Calculated properties

| formula | space group | case | theory | remark | calculated energy band gap [eV] | lab value |
|---|---|---|---|---|---|---|
| Ca₄O₆Pd | #167 | -2.4% equibiaxial strain in (0001) | LAK | - | 2.23 | - |
| ordered Ga₀.₅Al₀.₅As | #156 | -2% equibiaxial strain in (0001) | mBJ | - | 1.77 | - |
| Br₂ClCsPb | #123 | +2% equibiaxial strain in (110) | DFT (PBE) | - | 1.88 | unstrained Br2ClCsPb (phase not stated): band gap 2.57 eV (polycrystal) |
| iron | #139 | -1.2% equibiaxial strain in (110) | DFT (PBE) | - | 0.00 | unstrained Fe (phase not stated): band gap 0 eV (a metal, no gap) |
| gadolinium oxide | #206 | - | HSEsol | - | 4.93 | band gap 5.4 eV (at an unstated temperature) |
| AlB₃N₃P | #25 | - | SCAN | - | 1.82 | - |
| stishovite (SiO2) | P42/mnm | +4.5% uniaxial strain along [110], other dimensions held | PBE0@PBE | - | 7.59 | unstrained SiO2 (P42/mnm): optical gap 8.75 eV (single crystal, 290 K, optical absorption threshold) |
| BaO₉Sr₂Ti₃ | #123 | - | HSE03 | - | 2.91 | - |
| HfN₅NbTi₃ | #107 | - | LAK | - | 0.00 | - |
| HgLiP | #216 | +3% equibiaxial strain in (111) | PBE+D3(BJ) | doubtful: the gap is so narrow that the bands may be crossed or inverted | 0.06 | - |
| Ba₂O₆TiZr | #25 | (010) plane strained biaxially by +1%, remaining dimensions unchanged | vdW-DF-cx | - | 2.28 | unstrained Ba2O6TiZr (alloy, Pm-3m): band gap 3.3 eV (diffuse reflectance) |
| WO3 | Pm-3m | +0.75% biaxial strain in the (110) plane | DFT (PBE) | - | 0.63 | unstrained WO3 (phase not stated): band gap 2.7 eV (indirect, approximate) |
| stannite CZTSe | - | -0.8% uniaxial deformation along [100] | DFT-LDA | - | 0.00 | unstrained Cu2ZnSnSe4 (tetragonal, I-4): band gap 1.0 eV |
| In3GaSe2S2 | P3m1 | +3% biaxial strain in the (0001) plane | PBE0@PBE | - | 0.65 | - |
| Mg₂S₃SeZn₂ | #156 | +0.8% equibiaxial strain in (0001) | DFT (PBE) | - | 1.94 | - |
| rock-salt potassium hydride | - | - | PBE+D3(BJ) | - | 3.47 | - |